With DFT-LDA, we obtain for a nanosheet of 1T-SnSe2 (space group P-3m1, No. 164) (2 monolayers) an E_vac − E_VBM of 6.14 eV.

Calculations on the (001) surface of MgAl (space group Fd-3m) (10.6 Å film) with DFT-LDA (remark: doubtful: the k-mesh, or the interpolation on it, may be too coarse) yield a work function of 4.06 eV.

With SevenNet-0+D3(BJ) (machine-learned potential), we obtain for Ge1 O8 Si2 Sn1 (space group P1, No. 1) a bulk modulus B of 18 GPa.

Calculations on the (0 0 1) Pt1 Sn4 surface (space group Ccce, No. 68) (6.4-Å-thick slab) with PET-OMat-S (machine-learned potential) yield an E_surf of 0.54 J m⁻².

With GGA-PBE, we obtain for a sheet of C2AsPTe a density of states N(E) averaged over approximately EF ± 0.4 eV of 0.228 states/eV per atom.

With r2SCAN meta-GGA, we obtain for Br substituting for Te in Cd3 Se2 Te1 (space group P-3m1, No. 164) (1 of 4 replaced) an a-axis length of 4.109 Å, a c lattice constant of 10.10 Å, an avg. dopant–NN distance (6 neighbors) of 3.051 Å and a relative variation of the volume per atom of -0.407 %.

Experiment gives ZnTe (P63mc) a band gap of 2.3 eV (nanostructure, micro-photoluminescence of single nanowires at room temperature). With GGA-PBE, we obtain for a neutral Te vacancy defect in wurtzite ZnTe (space group P6_3mc, No. 186) (36-atom supercell at +1% (0001) epitaxial strain) a theoretical largest eigenvalue gap in the neighborhood of the Fermi level of 1.268 eV and a theoretical HOMO-LUMO gap of 1.268 eV.

Calculations on neutral antisite W on the Ti sublattice in Se2 Te2 Ti1 W1 (space group P3m1, No. 156) (calculated in a cell of 24 atoms) with rev-vdW-DF2 yield a mean outward NN displacement Δr around the defect of -0.013 Å and a maximum host-atom displacement Δr_max of 0.052 Å.